DFT results

r²SCAN predicts that RbSn3As3 [Cmc21] has a bulk modulus of 19 GPa.
PBE gives orthorhombic SrMgH4 [Cmc2_1, no. 36] a density of 2.56 g/cm³, an energy above competing phases of -7 meV/atom and a cohesive energy of 2.42 eV/atom.
Experimentally, FeAsO4 (P21/c) has an ordered moment of 4.01 μB (for Fe, 4.2 K, time-of-flight neutron powder diffraction). PBE gives tetragonal ferric arsenate [I-4, no. 82] a largest atomic moment of 3.57 μB, a magnetisation of 0.00 T and a lead of parallel spins over the best other order of -43.1 meV per magnetic atom.
r²SCAN predicts that tetragonal Na5LaP8O24 [P422, no. 89] has a calculated band gap of 5.31 eV.
r2SCAN+rVV10 gives orthorhombic KBa2InS4 [Cmc2_1, no. 36] a volume of 27.6 Å³/atom.
r2SCAN+U+rVV10 gives MnPtF6 [R-3] a formation energy of -2.11 eV/atom.
r²SCAN gives LiBa2Mg3 [P63/mmc] a density of 2.88 g/cm³, an energy above competing phases of 12 meV/atom, a cohesive energy of 1.86 eV/atom and a states at Fermi level of 0.90 per eV per atom.
r2SCAN0 gives Li2HfF6 [P-31m] a formation energy of -3.81 eV/atom.
r2SCAN+rVV10 predicts that W2CCl2 [R-3m] has a net magnetic moment of 0.00 μB/atom.
r2SCAN+rVV10 gives trigonal MoHg2P2S2 [P3m1, no. 156] a formation energy of -0.40 eV/atom.
r²SCAN predicts that Fe3Ni3Ge2 [P-4m2] has a net magnetic moment of 1.15 μB/atom.
r²SCAN predicts that cubic HfNbTc2 [Fm-3m, no. 225] has a net magnetic moment of 0.00 μB/atom.
r²SCAN predicts that hexagonal ThCo4B [P6/mmm, no. 191] has a formation energy of -0.20 eV/atom.
r2SCAN+rVV10 predicts that K4H2S [R-3m] has a net magnetic moment of 0.00 μB/atom.
r2SCAN+rVV10 predicts that monoclinic Mg3PoSe2 [Cc, no. 9] has a formation energy of -1.19 eV/atom.
Measurements on SrGe3 (I4/mmm) find a band gap of 0 eV (a metal, no gap). r²SCAN predicts that tetragonal SrGe3 [I4/mmm, no. 139] has a calculated band gap of 0.00 eV.